Computed values

crystal & lab value & theory & lattice constant a [Å] & lattice constant b [Å] & c [Å] \\
\hline
distorted inverse spinel lithium copper vanadate & a = 5.645, b = 5.8, c = 8.747 Å (X-ray diffraction, on the paper's own axes) & r2SCAN0 & 5.602 & 5.734 & 8.683 \\